Formula; Space group; Theory; Bulk modulus K [GPa]; lab value
hP12-WB2; -; r²SCAN+D4; 343; bulk modulus = 349 GPa (powder, ultrasonic)
hcp Y; P63/mmc; BEEF-vdW; 42; bulk modulus = 41.2 GPa (hexagonal)
LaPO4; P21/c; optB86b-vdW; 114; bulk modulus = 99 GPa (monazite)
Y3Ga5O12; Ia-3d; PET-OMat, Reuss's bound at 300 K, on a structure that the potential relaxed and DFT didn't; 146; bulk modulus = 175 GPa (garnet, single crystal, from measured elastic constants, Brillouin scattering)
B2 LaAg; -; PBE+D3; 56; bulk modulus = 48.9 GPa (270 K, from measured elastic constants)
Ni3Sn4; C2/m; PBE0; 118; -
magnetite (Fe3O4); -; LDA; 159; bulk modulus = 184 GPa (spinel, powder, 298 K, isothermal, third-order Birch-Murnaghan fit, high-pressure X-ray diffraction)
ZnSe; -; AM05; 62; bulk modulus = 62.4 GPa (zincblende)
rhombohedral B4C; R-3m; vdW-DF-cx; 227; bulk modulus = 255 GPa
γ'-MoC; -; OFR2; 345; -
cubic NbN; -; r²SCAN+D3; 334; bulk modulus = 348 GPa
InVO4; Cmcm; revPBE; 75; bulk modulus = 69 GPa (powder, synchrotron X-ray diffraction in a diamond-anvil cell)